Computed values

compound; symmetry; case; theory; remark; result; lab value
W3GeSi5; Cm; sheared by +1.5% between the [001] and [010] axes; PBE; -; "energy relative to the unstrained structure 1.935 meV per atom; shear stress 2.927 GPa"; -
Ba2SrTi3O9; Cmmm; +1.2% strain applied along the [100] axis; r²SCAN; -; volume 13 Å³ per atom; -
Pb3SnF10; Pmmm; -; LDA; -; reciprocal of the direction-averaged inverse hole effective mass 1.574 m₀; -
TaNb3As2Bi2; Cm; -; PBEsol; -; "density 10.82 g/cc; average nearest-neighbor distance ⟨d_NN⟩ 2.656 angstrom; a-axis length 12.41 angstrom; b 3.589 angstrom; c lattice constant 7.375 angstrom; lattice parameter β (conventional cell) 106.3 degrees"; -
wurtzite zinc sulfide; P63mc; -; PBE; -; "a-axis length 3.848 angstrom; c lattice constant 6.310 angstrom; density 3.999 g/cc; average nearest-neighbor distance ⟨d_NN⟩ 2.359 angstrom"; a = 3.822, c = 6.26 Å (wurtzite, 300 K), density = 4.09 g/cm³ (wurtzite 2H, X-ray density)
ZnMgGa2Ge2; P3m1; -; PBEsol; -; volume 19 Å³ per atom; -
YAlN2; P4/mmm; -; PBEsol; -; formation energy from the elements -1.1 eV/atom; -
Sr2ZrO4; Pbam; -; MACE-MPA-0+D3(BJ) (machine-learned potential); -; volume 15 Å³ per atom; -
ZrTa2Nb3N6; Cm; -; PET-MAD-S 1.6 (machine-learned potential); -; softest optical mode frequency at q = 0 (negative if unstable) 133.1 cm^-1; -
KLaSn2O6; P4/mmm; (110)-plane biaxial strain: -1%; r²SCAN+rVV10; -; "energy relative to the unstrained structure 2.862 meV per atom; mean in-plane stress (negative in compression) -3.507 GPa"; -
InGaSeTe; Ima2; (001)-plane biaxial strain: -3.6%; PBEsol; -; "energy relative to the unstrained structure 14.38 meV per atom; mean in-plane stress (negative in compression) -2.403 GPa"; -
BNbO4; I41/amd; sheared by +4.5% between the [110] and [001] axes; r²SCAN0; -; calculated bandgap 5.1 eV; -
CaPt5; P6/mmm; (11-20)-plane biaxial strain: +1%; r²SCAN; -; calculated bandgap 0.0 eV; -
ScZnInO4; R3m; -; PBE; -; average electron effective mass 0.26 m₀; -
InGa6As7; R3m; +0.8% biaxial strain in the (11-20) plane; PET-MAD-S 1.6+D3(BJ) (machine-learned potential); -; "energy relative to the unstrained structure 1.324 meV per atom; mean in-plane stress (negative in compression) 1.106 GPa"; -
tin (Sn); P63/mmc; -; PBEsol; -; volume 35 Å³ per atom; Sn (I41/amd): volume = 27.05 Å³/atom (diffraction)
sodium lanthanum titanate (NaLaTi2O6); P4/mmm; -; PBEsol; -; "second-order elastic constant C33 342.0 GPa; second-order elastic constant C44 84.52 GPa; Poisson's ratio (Voigt–Reuss–Hill average) 0.280; polycrystalline P-wave velocity 7.991 km s⁻¹; polycrystalline transverse sound velocity 4.418 km s⁻¹; θ_D^el 648.3 K"; -
L10 NiFe; -; -; PBEsol; without LO-TO splitting; highest-frequency Γ mode without LO–TO splitting 300 cm^-1; -
Janus SnSSe; -; -; PBE+D3; -; calculated bandgap 0.7 eV; SnSSe (alloy, P-3m1): band gap = 1.59 eV (nanostructure, diffuse reflectance)
ordered Zr0.25Ti0.75O2; Cmmm; (010)-plane biaxial strain: -0.8%; PBE; -; "a-axis length 6.576 angstrom; b 6.705 angstrom; c lattice constant 6.052 angstrom; density 4.515 g/cc; average nearest-neighbor distance ⟨d_NN⟩ 1.968 angstrom; smallest first-neighbour distance of zirconium 2.076 angstrom"; -
rock-salt lead telluride; Fm-3m; -; HSE06; -; calculated lowest direct band-gap energy E_dir 1.079 eV; smallest direct gap = 0.32 eV (rocksalt, 300 K, direct)
WO3; Pm-3m; +0.8% biaxial strain in the (111) plane; PBEsol; -; volume 14 Å³ per atom; unstrained WO3 (P21/c): volume = 13.22 Å³/atom (diffraction)
Ge3Sb2S3Te3; Cm; (100)-plane biaxial strain: +0.75%; SevenNet-l3i5 (machine-learned potential); -; volume 29 Å³ per atom; -
Al4N3As; Amm2; -; PBE; -; "density 3.514 g/cc; average nearest-neighbor distance ⟨d_NN⟩ 1.986 angstrom; a-axis length 3.261 angstrom; b 6.802 angstrom; c lattice constant 9.580 angstrom; ⟨d_NN⟩ (N site, 4-fold coordination) 1.983 angstrom"; -